DFT results

Q: What does PBE give for mercury telluride (HgTe) (Pm-3m)?
A: The average DOS within approximately ±0.2 eV of the Fermi level is 0.793 states/eV per atom and the mean magnitude of the group velocity on the Fermi surface is 7.438 10⁵ m/s.

Task: estimate the PBEsol result for Cr2O3 (R-3c) (-0.5% biaxial strain in the (11-20) plane).
Answer: largest on-site spin moment 2.516 Bohr magnetons, ΔE vs. the undeformed cell 0.581 meV per atom and average in-plane stress (tensile positive) -1.718 GPa
As measured, unstrained Cr2O3 (corundum, R-3c) has an ordered moment of 2.8 μB (for Cr, neutron diffraction).

Task: estimate the PBE result for marcasite-type ruthenium diarsenide (+1.5% [010] uniaxial strain).
Answer: effective mass of electrons 0.75 m₀

Task: estimate the PET-OMAD-S (machine-learned potential) result for L12 AgPt3 (Pm-3m).
Answer: cell volume per atom 15.3 Å^3/atom
In experiments on AgPt3 (Pm-3m), the volume is 14.83 Å³/atom (diffraction).

Q: What does rev-vdW-DF2 give for SnCdPbTe4 (R3m) (uniaxial [0001] strain of -4.5%, laterally clamped)?
A: The average DOS within approximately ±0.2 eV of the Fermi level is 0.535 states/eV per atom.

Task: estimate the PBE0 result for ordered Mg0.5Zn0.5O (Cm) (12 GPa).
Answer: calculated bandgap energy 4.65 eV
In experiments on Mg0.5Zn0.5O (alloy), the band gap is 4.5 eV (film, metastable solid solution).

Task: estimate the PW91 result for Hg2BaSi2Se7 (Pc).
Answer: calculated Eg (direct) 1.247 eV

Task: estimate the PBE result for HgPbSSe (P-6m2).
Answer: average DOS within approximately ±0.2 eV of the Fermi level 0.156 states/eV per atom

Q: What does PET-MAD-S 1.6 (machine-learned potential) give for InYN2 (R-3m)?
A: The formation energy is -1.00 eV atom⁻¹.

Task: estimate the PBEsol result for LiInO2 (R-3m) (+1.5% uniaxial strain along [0001]).
Answer: wavenumber of the lowest-lying optical phonon at the Brillouin zone centre (negative if imaginary) 96.55 1/cm

Task: estimate the r²SCAN+rVV10 result for Ni8FeMn7 (Fmmm).
Answer: total magnetic moment per atom 2.32 μB/atom

Q: What does PBEsol give for LaScS3 (Pnma) (-2.25% biaxial strain in the (010) plane)?
A: The a-axis length is 6.997 Å, the cell length b is 9.695 Å, the lattice parameter c is 6.312 Å, the mass per unit volume is 4.344 g cm⁻³, the ⟨dNN⟩ is 2.568 Å and the shortest bond length from La to its first coordination sphere is 2.815 Å.

Q: What does PBEsol give for 2H-CuScO2 (P63/mmc)?
A: The cell volume per atom is 12.6 Å^3/atom.
In experiments on it, the volume is 12.78 Å³/atom (200 K, diffraction).

Task: estimate the Stillinger-Weber (force field) result for Hg2CdSe3 (Cm).
Answer: wavenumber of the lowest-lying optical phonon at the Brillouin zone centre (negative if imaginary) 52.77 1/cm

Task: estimate the PBEsol result for ordered NiHf0.5Ti0.5O3 (R3) (ε_biax = -0.8% in the (0001) plane).
Answer: largest on-site spin moment 1.516 Bohr magnetons

Q: What does PBEsol give for CdVO3 (Cmcm) (started as Cmcm)?
A: The cell volume per atom is 16.1 Å^3/atom.
When CdVO3 (Pnma) is measured, the volume is 13.39 Å³/atom (diffraction).

Task: estimate the PBE result for W7Na (P-4m2) (ε_biax = +1.5% in the (110) plane).
Answer: a-axis length 5.071 Å, lattice parameter c 5.218 Å, mass per unit volume 16.22 g cm⁻³, ⟨dNN⟩ 2.614 Å, shortest bond length from Na to its first coordination sphere 2.609 Å and longest Na bond length in the first coordination shell 3.153 Å

Q: What does WC give for cubic antiperovskite PdCu3N?
A: The cell volume per atom is 11.2 Å^3/atom.

Task: estimate the optB88-vdW result for AlY3N4 (Cm).
Answer: cell volume per atom 15.9 Å^3/atom

Q: What does PW91 give for Cr4Mo4CN7 (P3m1) (remark: doubtful)?
A: The average DOS within approximately ±0.4 eV of the Fermi level is 0.570 states/eV per atom.

Task: estimate the HSEsol result for a sheet of InS.
Answer: calculated Eg (direct) 2.946 eV

Q: What does r²SCAN give for Pt3Co2Si10 (I4/mmm) (3 GPa)?
A: The change in cell volume is -1.603 %.

Task: estimate the revPBE result for Ag3CsO2 (P-3m1).
Answer: effective mass of electrons 1.16 m₀

Q: What does PET-OMat-S (machine-learned potential) give for Al2NP (P3m1) (ε_biax = -3% in the (0001) plane)?
A: The cell volume per atom is 14.6 Å^3/atom.